Simulation summary

compound; symmetry; system; method; remark; result; experiment
PtNiSi2; #31; +4.5% isotropic strain within the (010) plane; DFT-PBEsol; -; volume 14.1 Å³ per atom; -
AuCuCl2; #123; -; DFT-PBE; doubtful: the gap is so narrow that the bands may be inverted; hole mass (harmonic mean over directions) 1.245 m_e; -
HfSiO4; P-6m2; +1% biaxial strain in the (10-10) plane; DFT-PBEsol; without LO-TO splitting; top optical phonon 1150 cm⁻¹; unstrained HfSiO4 (I41/amd): highest zone-centre phonon = 1022 cm⁻¹ (powder, Raman spectroscopy)
ZrTa2C3; C2/m; C2/m order with 50% unlike pairs; WC; doubtful: it includes the strain energy of another functional's geometry; energy of formation -0.79 eV per atom; -
CdHgSSe; Pmm2; +2.4% biaxial strain in the (001) plane; vdW-DF-cx; doubtful: the gap is so narrow that the bands may be crossed or inverted; calculated band gap 0.03 eV; -
ScAl4GaN6; P3m1; -; r²SCAN+rVV10; -; volume 11.2 Å³ per atom; -
Al2NP; P-6m2; -; PBE+D3; -; volume 20.0 Å³ per atom; -
PbSiGe2; R3m; -2% uniaxial strain along [1-100]; PW91; -; "density of states within about 0.2 eV of the Fermi level 0.162 states/eV per atom; mean Fermi velocity 6.372 10⁵ m/s; energy relative to the unstrained cell 2.333 meV/atom; uniaxial stress, positive in tension -1.365 GPa"; -
AlLa; #221; -; DFT-PBEsol; -; volume 26.4 Å³ per atom; -
antiperovskite Fe3GaC; -; -; DFT-PBEsol; -; "density 7.945 g/cm³; mean distance to the nearest neighbour 2.022 Å; lattice constant a 3.735 Å; mean distance from the Ga site to its 12 nearest neighbours 2.641 Å"; -
MnTe; P63/mmc; -1% biaxial strain in the (0001) plane; WC; -; "mean Fermi velocity 3.212 10⁵ m/s; largest spin moment on one atom 3.703 μB"; MnTe (P63/mmc): ordered moment = 4.62 μB (for Mn, at 2 K, by neutron diffraction, on a single crystal)
GeSi5N8; I-4; -; GFN1-xTB (tight binding); -; calculated smallest direct gap 3.894 eV; -
KLaFeTaO6; #216; -; PET-OMat-S (machine-learned potential); -; lowest optical phonon at the zone centre (negative if imaginary) -155.1 cm⁻¹; -
LiCo3C; #221; -; PET-OMat-S (machine-learned potential); -; "shear modulus (Hill average) 83.40 GPa; Young's modulus (Hill average) 214.7 GPa; elastic constant C11 354.3 GPa; elastic constant C12 74.58 GPa; elastic constant C44 58.20 GPa; Poisson's ratio (Hill average) 0.287"; -
Sc2O3; R-3c; -; MS2; -; mean electron mass 1.72 electron masses; -
wurtzite boron nitride; -; -0.8% isotropic strain within the (11-20) plane; DFT-PBEsol; -; "lowest optical phonon at the zone centre (negative if imaginary) 468.4 cm⁻¹; mean electronic relative permittivity 4.629; long-wavelength refractive index (mean over directions) 2.151"; "unstrained BN (phase not stated): electronic permittivity = 4.5; unstrained BN (zincblende, F-43m): refractive index = 2.117 (visible range)"